Computed values

With PBEsol, we obtain for a (110)-oriented film of CsI (thickness ≈ 10 Å, Rb substituted for the outermost Cs) a theoretical band gap of 3.05 eV.
Calculations on ordered Si2.5Ge0.5N4 (space group Pm, No. 6) with PBE yield a theoretical widest band gap in the vicinity of the Fermi level of 3.901 eV and a theoretical energy gap between occupied and unoccupied states of 3.901 eV.
Calculations on a (010) slab of YScN2 (space group C2/m, No. 12) (5.0 Å thick) with LDA yield an electron affinity (EA) of 2.80 eV.
Calculations on substitutional chromium on the lanthanum site in KLaO2 (space group R-3m, No. 166) (1 of 7 replaced) with PW91 yield a total spin moment per cell of 3 μB and a maximum spin magnetic moment on a single atom of 2.676 μB.
Calculations on a neutral phosphorus vacancy (site 4 of 4) in Al3P2As (space group P1, No. 1) (24-atom cell, chemical potentials of the pure elements) with PET-OMat-S (machine-learned potential) yield a defect formation enthalpy ΔH_f of 3.90 eV.
Calculations on the (100) surface of InAl2Sb3 (space group I-4m2) (4.4 Å film) with HSE06 yield an IP of 5.39 eV.
Calculations on a (11-20) slab of ordered Cd0.5Hg0.5Te (space group P3m1, No. 156) (9.2 Å thick) with PBEsol yield an IP of 5.22 eV.
With PBE, we obtain for Fe3Ni2 (space group C2/m) an electronic density of states near the Fermi level (within about 0.2 eV) of 1.018 states/eV per atom, a spin polarization near the Fermi level of -66.74 % and a maximum spin magnetic moment on a single atom of 2.647 μB. Measurements on Fe0.6Ni0.4 (alloy, Fm-3m) find an ordered moment of 2.44 μB (polycrystal, for Fe, 298 K, disordered, neutron scattering).
With PET-OMAD-S (machine-learned potential), we obtain for a (010) slab of orthorhombic W2C (12.1 Å thick) a surface energy per unit area of 3.44 J/m^2.
With PBE, we obtain for Fe substituting for Ni in CoNiSi4 (space group P4/mmm) (1 in 4) a substitutional energy of 0.21 eV.
Calculations on the (100) surface of SnSiGe2 (space group Pmn21) (6.2 Å film, hydrogen-capped) with r2SCAN yield a surface energy γ relative to the bulk crystal and gas-phase H2 of 0.288 J/m^2.
With PBE, we obtain for NiAl (space group Pmmn, No. 59) an a-axis length of 2.737 Å, a lattice constant b of 3.619 Å, a unit-cell parameter c of 5.099 Å, a density of 5.633 g/cm3, an average nearest-neighbour interatomic distance of 2.467 Å and a shortest interatomic distance of 2.467 Å. Experimentally, NiAl (Pm-3m) has a density of 5.86 g/cm³.
Calculations on a (11-20) slab of ordered Sc0.5Al0.5N (space group R3m, No. 160) (9.8 Å thick) with rSCAN (remark: doubtful: it includes the strain energy of another functional's geometry) yield a surface energy per unit area of 1.51 J/m^2.
With r²SCAN+D3(BJ)-ATM, we obtain for the (110) surface of Mo (space group Im-3m) (15.5 Å film) a work function Φ of 4.58 eV. When it is measured, the work function is 4.95 eV ((110) face).
Calculations on the (010) surface of Ca2AgGa (space group Amm2) (4.1 Å film) with PBEsol yield a surface energy per unit area of 0.73 J/m^2.
Calculations on substitutional bismuth on the tellurium site in ordered InTe0.25Se0.5S0.25 (space group P3m1, No. 156) (1 of 4 replaced) with PBEsol+D3(BJ) (remark: doubtful: it includes the strain energy of another functional's geometry) yield a substitutional energy of 1.08 eV.
With PBEsol, we obtain for a (110) slab of zinc-blende GaBi (6.7 Å thick) an electronic density of states near the Fermi level (within about 0.2 eV) of 0.174 states/eV per atom.
With HSE06@PBE, we obtain for a (110)-oriented film of HgS (around 10 Å in thickness) a theoretical band gap of 1.29 eV.
Calculations on a neutral tungsten vacancy in TaWSSe3 (space group P3m1, No. 156) (24 atoms per supercell) with PBE+D3(BJ) yield an average outward movement of the atoms coordinating the defect site of 0.022 Å and a largest atomic shift in the host crystal of 0.119 Å.
Calculations on Ni2Cu3 (space group R-3m, No. 166) with PET-OMat-S (machine-learned potential) yield an enthalpy of formation of 0.00 eV/atom.
With PBEsol, we obtain for a neutral W-on-Ru antisite in WRu (space group P-6m2) (36-atom cell) an electronic density of states near the Fermi level (within about 0.4 eV) of 0.913 states/eV per atom.
Calculations on a (11-20) slab of PbSnSe2 (space group R-3m, No. 166) (8.7 Å thick) with LDA yield an IP of 4.82 eV.
With PBEsol, we obtain for a (11-20) slab of ordered Cd0.5Zn0.5S (space group R3m, No. 160) (9.9 Å thick) a surface energy per unit area of 0.41 J/m^2.
Calculations on a neutral carbon vacancy in Re2C (space group P63/mmc, No. 194) (24 atoms per supercell) with r2SCAN yield an average outward movement of the atoms coordinating the defect site of -0.004 Å and a largest atomic shift in the host crystal of 0.029 Å.
Calculations on a (100) slab of SrAgSeF (space group P4/nmm, No. 129) (8.4 Å thick) with PBE yield an average nearest-neighbour interatomic distance of 2.529 Å, a slab thickness between the outermost nuclei of 6.487 Å and a shortest interatomic distance of 2.359 Å.
Calculations on a freestanding sheet of H2ZnO2 (space group P-3m1, No. 164) (2 layers thick) with r²SCAN+D3(BJ) yield a cleaving energy of 0.66 J/m^2.
With rigid-ion Morse (force field), we obtain for a (001) slab of ordered Mg0.5Zn0.5O (space group I41/amd, No. 141) (6.5 Å thick) a surface energy per unit area of 1.06 J/m^2.
Calculations on a neutral In-on-P antisite in In2PAs (space group P-4m2) (32-atom cell, from the pure elements) with PBE+D3 (remark: doubtful: it includes the strain energy of another functional's geometry) yield a defect formation enthalpy ΔH_f of 2.13 eV.
With PBE, we obtain for HfSnW2O10 (space group Cm, No. 8) an average nearest-neighbor distance around Sn (CN = 5) of 2.045 Å and an average nearest-neighbor distance around Hf (CN = 5) of 2.074 Å.
With PBE, we obtain for Ga substituting for Fe (next to 4 Fe, 4 Ni and 4 Pt) in Fe3Pt2Ni3 (space group P-4m2) (16.7% Ga) an electronic density of states near the Fermi level (within about 0.4 eV) of 0.908 states/eV per atom, a spin polarization near the Fermi level of -51.06 %, a total spin moment per cell of 19.52 μB and a maximum spin magnetic moment on a single atom of 2.925 μB.
Calculations on SnGe3HfSiN8 (space group Pm, No. 6) with PBE yield an average nearest-neighbor distance around Si (CN = 4) of 1.788 Å and an average nearest-neighbor distance around Hf (CN = 4) of 2.002 Å.
With r2SCAN, we obtain for Sr3ZrTiRuO9 (space group P3m1, No. 156) a theoretical band gap of 0.00 eV.